First-principles data

HfMoAs4 in Cm / PET-MAD-S 1.6 (machine-learned potential) (remark: without LO-TO splitting) / highest optical phonon frequency at Γ: 258 cm⁻¹
GeSi11 in #115 / PBEsol / formation energy from the elements: 0.01 eV per atom
Mn3Ir in P63/mmc, (0001) surface, 8.0 Å film / vdW-DF-cx (remark: doubtful: it includes the strain energy of another functional's geometry) / surface energy γ: 3.22 J/m²
Al4Sr(1 0 0) in #139, 13.2 Å slab / PBEsol / workfunction: 3.69 eV; vs experimental value: Al4Sr (body-centred tetragonal, I4/mmm): work function = 3.05 eV (film, (001) face, UPS secondary electron cutoff)